Simulation summary

r2SCAN+U+rVV10 run on CsFeI4 (Ccce) finished: V/N = 48.9 Å³/atom; vs lab value: CsFeI4 (P21/c): volume 43.56 Å³/atom (diffraction)
r²SCAN run on Pd₈Pt₂Zn (No. 12) finished: V/N = 14.8 Å³/atom
r²SCAN run on La₆Ru₃Te (No. 11) finished: V/N = 30.0 Å³/atom
r²SCAN run on Pd₅PtSn₂ (No. 55) finished: V/N = 16.1 Å³/atom
r²SCAN run on CaRhPt₂B (No. 123) finished: V/N = 15.1 Å³/atom
r2SCAN+rVV10 run on TlHoS₂ (No. 166) finished: V/N = 25.4 Å³/atom
r2SCAN+rVV10 run on Ag₂AlSnTe₄ (No. 82) finished: V/N = 32.9 Å³/atom
r2SCAN+rVV10 run on CaSn₂Te₃ (No. 71) finished: V/N = 32.1 Å³/atom
r2SCAN+U run on CsNa₂Fe₃(P₂O₇)₂Cl (No. 15) finished: V/N = 13.2 Å³/atom; vs lab value: volume 13.21 Å³/atom (273 K, diffraction)
r2SCAN+U run on Ni₅MnO₄(BO₃)₂ (No. 26) finished: V/N = 9.2 Å³/atom
r²SCAN run on Sc3MgIn (Cmcm) finished: V/N = 23.1 Å³/atom
r²SCAN run on Ti₈MoAl₂ (No. 12) finished: V/N = 16.8 Å³/atom
r2SCAN+rVV10 run on CrSe₃ (No. 11) finished: V/N = 22.8 Å³/atom
r2SCAN+rVV10 run on Cs₅SbSe₄Br₂ (No. 38) finished: V/N = 44.5 Å³/atom
r2SCAN+rVV10 run on C12H15ClN4O3 (P-1) finished: V/N = 9.3 Å³/atom
r2SCAN+rVV10 run on KLuMgTe₃ (No. 63) finished: V/N = 33.0 Å³/atom
r²SCAN run on TiPd₂Pt₉ (No. 123) finished: V/N = 15.1 Å³/atom
r²SCAN run on KTl₂PuF₆ (No. 12) finished: V/N = 20.5 Å³/atom
r²SCAN run on Sc2Ni3Zn4 (Fmmm) finished: V/N = 14.3 Å³/atom
r2SCAN+U run on KTi₄Cl₁₁ (No. 1) finished: V/N = 25.6 Å³/atom
r2SCAN+U run on Fr₂MnF₆ (No. 225) finished: V/N = 21.3 Å³/atom
r2SCAN+rVV10 run on Tl₃TiSb₃S₈ (No. 166) finished: V/N = 25.7 Å³/atom
r2SCAN+rVV10 run on Cs₄MnS₄ (No. 137) finished: V/N = 35.3 Å³/atom
r²SCAN run on LaAl(PO₄)₂ (No. 147) finished: V/N = 11.6 Å³/atom
r²SCAN run on In2SiF6 (P-3m1) finished: V/N = 15.5 Å³/atom
r²SCAN run on Cu₇Ag (No. 69) finished: V/N = 12.2 Å³/atom
r2SCAN+rVV10 run on La3BiNTe (P21/m) finished: V/N = 33.5 Å³/atom
r²SCAN run on V8Cr2Ir (C2/m) finished: V/N = 12.9 Å³/atom
r²SCAN run on Ca₃Zn₆Ga₅ (No. 59) finished: V/N = 18.4 Å³/atom
r2SCAN+rVV10 run on Sn₅TeSe₄ (No. 79) finished: V/N = 28.2 Å³/atom
r²SCAN run on YPt2Zn4 (P42/mnm) finished: V/N = 16.7 Å³/atom
r²SCAN run on ZrCrSi (I4/mmm) finished: V/N = 16.6 Å³/atom